MnCoNi2 (Pmmm, orthorhombic), biaxial ε∥ = -1.6%, (001) plane | SevenNet-0 (machine-learned potential) (remark: not the ground state) | mean atomic volume: 10.9 Å³ per atom
Mg4SSeTe2 (P4/mmm, tetragonal) | DFT-PBE | mean atomic volume: 23.2 Å³ per atom
Sc2GeHfO7 (Cm, monoclinic), biaxial ε∥ = -1%, (001) plane | DFT (r2SCAN) | mean atomic volume: 13.4 Å³ per atom
MnCoPd3Ni3 (Pmm2, orthorhombic) | SevenNet-l3i5 (machine-learned potential) | mean atomic volume: 12.9 Å³ per atom
SnWO5 (Pmc21), +1% uniaxial strain along [001] | DFT-PBEsol | mean atomic volume: 16.1 Å³ per atom
TaNb2CN2 (P3m1), +1% biaxial strain in the (0001) plane | DFT-PBEsol | mean atomic volume: 11.0 Å³ per atom
Al6N5Sb (P3m1, trigonal) | PET-OMat-S (machine-learned potential) | mean atomic volume: 13.1 Å³ per atom
Sr2MgWO6 (I4/m), -3.6% biaxial strain in the (001) plane | SevenNet-0 (machine-learned potential) | mean atomic volume: 12.4 Å³ per atom
tungsten triselenide (P4/nmm, tetragonal) | rev-vdW-DF2 | mean atomic volume: 34.4 Å³ per atom
Mg4CdZnO6 (P-3m1, trigonal), uniaxial strain ε = +2% along [11-20] | DFT-PBEsol | mean atomic volume: 10.1 Å³ per atom
Zr3Al (Pm-3m) | DFT-PBE | mean atomic volume: 21.0 Å³ per atom [experimental value: volume 21.18 Å³/atom (diffraction)]
Nb3WO8 (Cmmm, orthorhombic) | DFT (LDA) | mean atomic volume: 11.3 Å³ per atom
Mn3Co3Sn2 (P4mm, tetragonal), uniaxial strain ε = +2.25% along [100] | SevenNet-l3i5 (machine-learned potential) (remark: not the ground state) | mean atomic volume: 13.9 Å³ per atom
GaAlBN3 (P3m1, trigonal) | AM05 | mean atomic volume: 9.2 Å³ per atom
mu-Ta7Co6 | DFT-PBEsol | mean atomic volume: 13.9 Å³ per atom
PbSn4Te5 (I4/mmm, tetragonal) | DFT (r2SCAN) | mean atomic volume: 32.9 Å³ per atom
Mg3ZnO4 (Pm-3m), +1% uniaxial strain along [110] | PBE+D3 | mean atomic volume: 9.8 Å³ per atom
alpha-tungsten monoboride, biaxial ε∥ = -0.8%, (001) plane | DFT-PBEsol | mean atomic volume: 10.2 Å³ per atom [experimental value: unstrained WB (I41/amd): volume 10.27 Å³/atom (diffraction)]
Ti2Nb3N5 (C2/m), -1% uniaxial strain along [100] | DFT-PBEsol | mean atomic volume: 10.0 Å³ per atom
GeSi3C3Sn (P3m1, trigonal) | DFT-PBEsol | mean atomic volume: 14.0 Å³ per atom
Sb2Se2Te (R3m) | PBE+D3(BJ) | mean atomic volume: 27.9 Å³ per atom [experimental value: volume 28.79 Å³/atom (diffraction)]
L10 NiCu | DFT (LDA) | mean atomic volume: 10.5 Å³ per atom
Zn4S3Se (Pm) | DFT-PBE | mean atomic volume: 20.8 Å³ per atom
ZrTi6N7 (C2/m, monoclinic), biaxial ε∥ = +1.5%, (001) plane | SevenNet-l3i5 (machine-learned potential) | mean atomic volume: 10.2 Å³ per atom
CsTlI3 (Pm-3m) | SevenNet-l3i5 (machine-learned potential) | mean atomic volume: 49.3 Å³ per atom
gallium monophosphide | LAK | mean atomic volume: 21.0 Å³ per atom [experimental value: volume 20.24 Å³/atom (diffraction)]
KInSn2O6 (P4/mmm) | DFT-PBEsol | mean atomic volume: 13.1 Å³ per atom
ScAu2 (I4/mmm, tetragonal) | MACE-MPA-0 (machine-learned potential) | mean atomic volume: 18.8 Å³ per atom
bismuth(III) bromide (P6_322, hexagonal) | rev-vdW-DF2 | mean atomic volume: 34.0 Å³ per atom [experimental value: BiBr3 (C2/m): volume 36.37 Å³/atom (diffraction)]
YFe2Co2Ge2 (Pnnm) | DFT-PBE | mean atomic volume: 14.5 Å³ per atom
In2SbBi (R3m), -1.6% biaxial strain in the (0001) plane | PET-OMAD-S (machine-learned potential) | mean atomic volume: 35.4 Å³ per atom
Sc2AlBiO6 (R3, rhombohedral) | DFT-PBEsol | mean atomic volume: 11.5 Å³ per atom